Calculated properties

compound	symmetry	method	volume [Å³/atom]	experimental value
hexagonal LiO	P63/mmc	rev-vdW-DF2	8.2	volume 8.47 Å³/atom (diffraction)